Calculated properties

With DFT-r2SCAN, we obtain for Pb2CdS3 (space group #44) a calculated maximum bandgap in the neighbourhood of the Fermi energy of 0.970 eV and a calculated HOMO-LUMO energy gap ΔEHL of 0.970 eV.
Calculations on a neutral interstitial H atom in CsNaSe (space group #129) (supercell size: 24 atoms) with DFT-HSE06 yield a calculated maximum bandgap in the neighbourhood of the Fermi energy of 1.562 eV, a calculated HOMO-LUMO energy gap ΔEHL of 1.562 eV, a net μ_spin per cell of 1 μB and a largest atomic spin magnetic moment of 0.200 μB.
With PBEsol0, we obtain for vanadium monoselenide (space group #63) a calculated maximum bandgap in the neighbourhood of the Fermi energy of 3.020 eV, a calculated HOMO-LUMO energy gap ΔEHL of 3.020 eV and a largest atomic spin magnetic moment of 2.593 μB.
Calculations on a Ni-for-Cu substitution (site 1 of 2) in BeCu2SnTe4 (space group #82) (on 1 of 8 sublattice sites) with DFT-HSE06 yield a calculated maximum bandgap in the neighbourhood of the Fermi energy of 0.639 eV, a calculated HOMO-LUMO energy gap ΔEHL of 0.639 eV, a net μ_spin per cell of 1 μB and a largest atomic spin magnetic moment of 0.945 μB.
With DFT-HSE06, we obtain for In2GaPAs2 (space group #6) a calculated maximum bandgap in the neighbourhood of the Fermi energy of 0.616 eV and a calculated HOMO-LUMO energy gap ΔEHL of 0.616 eV.
Calculations on N substituting for P in Al4PAsSb2 (space group Pmm2) (1 in 4) with DD-RSH-CAM yield a calculated maximum bandgap in the neighbourhood of the Fermi energy of 0.587 eV and a calculated HOMO-LUMO energy gap ΔEHL of 0.587 eV.
Calculations on a neutral Ag interstitial in NaAgC2 (space group P4/mmm) (32-atom cell) with HLE17 yield a calculated maximum bandgap in the neighbourhood of the Fermi energy of 1.460 eV and a calculated HOMO-LUMO energy gap ΔEHL of 0.000 eV.
With r²SCANh, we obtain for an As-for-N substitution in Ca2NiN2 (space group #139) (on 1 of 12 sublattice sites) a calculated maximum bandgap in the neighbourhood of the Fermi energy of 1.454 eV, a calculated HOMO-LUMO energy gap ΔEHL of 1.454 eV, a net μ_spin per cell of 0.000 μB and a largest atomic spin magnetic moment of 1.251 μB.
With r²SCAN0, we obtain for tetradymite-type Sb2SeTe2 (space group R-3m) a calculated maximum bandgap in the neighbourhood of the Fermi energy of 0.550 eV and a calculated HOMO-LUMO energy gap ΔEHL of 0.550 eV. In the lab, it shows a band gap of 0.34 eV (296 K, optical transmission).
Calculations on a Cd-for-Zn substitution (site 1 of 4) in MgZnSe2 (space group #8) (on 1 of 8 sublattice sites) with DFT-r2SCAN yield a calculated maximum bandgap in the neighbourhood of the Fermi energy of 2.281 eV and a calculated HOMO-LUMO energy gap ΔEHL of 2.281 eV.
With optB88-vdW, we obtain for an In-for-Y substitution in M-yttrium niobate (on 1 of 4 sublattice sites) a calculated maximum bandgap in the neighbourhood of the Fermi energy of 3.146 eV and a calculated HOMO-LUMO energy gap ΔEHL of 3.146 eV. Experiment gives undoped YNbO4 (C2/c) an optical gap of 4.3 eV (luminescence excitation spectrum).
Calculations on a Bi-for-Hg substitution in mercury(II) cyanamide (space group #14) (on 1 of 8 sublattice sites) with DFT-HSE06 (remark: doubtful) yield a calculated maximum bandgap in the neighbourhood of the Fermi energy of 1.472 eV.
Calculations on a F-for-P substitution in cadmium tin phosphide chalcopyrite (on 1 of 16 sublattice sites) with DFT-r2SCAN yield a calculated maximum bandgap in the neighbourhood of the Fermi energy of 0.796 eV and a calculated HOMO-LUMO energy gap ΔEHL of 0.796 eV. In the lab, undoped CdSnP2 (I-42d) shows a band gap of 1.23 eV (77 K, direct, A transition, photoluminescence).
With DFT-HSE06, we obtain for Te substituting for Nb in Ba2LaNbO6 (space group C2/m) (1 in 4) (remark: doubtful: the moment doesn't fit the electron count, so bands are partly filled on this k-mesh) a calculated maximum bandgap in the neighbourhood of the Fermi energy of 2.902 eV, a calculated HOMO-LUMO energy gap ΔEHL of 0.000 eV, a net μ_spin per cell of 0.500 μB and a largest atomic spin magnetic moment of 0.089 μB.
With DFT-HSE06, we obtain for a free-standing 2D crystal of Hf2ZrS2Se4 a calculated maximum bandgap in the neighbourhood of the Fermi energy of 1.519 eV and a calculated HOMO-LUMO energy gap ΔEHL of 1.519 eV.
Calculations on InAlO3 (space group R3) with BEEF-vdW yield a calculated maximum bandgap in the neighbourhood of the Fermi energy of 2.472 eV and a calculated HOMO-LUMO energy gap ΔEHL of 2.472 eV.
With r²SCAN+D3(BJ)-ATM, we obtain for Sc2InAl2N5 (space group #44) a calculated maximum bandgap in the neighbourhood of the Fermi energy of 1.793 eV and a calculated HOMO-LUMO energy gap ΔEHL of 1.793 eV.
With DFT-HSE06, we obtain for an In-for-Ag substitution in silver tetracyanoborate (space group #215) (on 1 of 4 sublattice sites) a calculated maximum bandgap in the neighbourhood of the Fermi energy of 5.142 eV and a calculated HOMO-LUMO energy gap ΔEHL of 5.142 eV.
With B3PW91, we obtain for a Li-for-Zr substitution in c-zirconium(IV) nitride (on 1 of 12 sublattice sites) (remark: doubtful) a calculated maximum bandgap in the neighbourhood of the Fermi energy of 1.615 eV, a net μ_spin per cell of 0.250 μB and a largest atomic spin magnetic moment of 0.024 μB. Experimentally, undoped Zr3N4 (cubic Th3P4 type, I-43d) has a band gap of 1.6 eV (direct; spectroscopy combined with theory, soft X-ray spectroscopy).
Calculations on skutterudite iridium triphosphide with HISS+SOC yield a calculated maximum bandgap in the neighbourhood of the Fermi energy of 1.018 eV and a calculated HOMO-LUMO energy gap ΔEHL of 1.018 eV.
With DFT-PBEsol, we obtain for a neutral F vacancy (site 2 of 3) in KFeAgF6 (space group C2) (27-atom cell) (remark: doubtful) a calculated maximum bandgap in the neighbourhood of the Fermi energy of 0.596 eV.
Calculations on Cr substituting for Ge in stannite Cu2ZnGeS4 (space group I-42m) (1 in 5) with DD-r²SCANH yield a calculated maximum bandgap in the neighbourhood of the Fermi energy of 1.238 eV, a calculated HOMO-LUMO energy gap ΔEHL of 1.238 eV, a net μ_spin per cell of 2 μB and a largest atomic spin magnetic moment of 2.409 μB. Measurements on undoped Cu2ZnGeS4 (stannite, I-42m) find a band gap of 2.25 eV (300 K, direct).
With DFT-HSE06, we obtain for a Si-for-Ga substitution (site 1 of 5) in InGa7Sb8 (space group #25) (on 1 of 14 sublattice sites) a calculated maximum bandgap in the neighbourhood of the Fermi energy of 0.254 eV and a calculated HOMO-LUMO energy gap ΔEHL of 0.000 eV.
With RS-DDH, we obtain for bismuth oxyselenide (space group #139) a calculated maximum bandgap in the neighbourhood of the Fermi energy of 1.013 eV and a calculated HOMO-LUMO energy gap ΔEHL of 1.013 eV.